According to DFT-LDA, 2H-NbSe2 (space group P6_3/mmc) (uniaxial strain ε = +2% along [11-20]) has a volume per atom of 21.2 Å3/atom. In experiments on unstrained NbSe2 (P63/mmc), the volume is 21.44 Å³/atom (diffraction).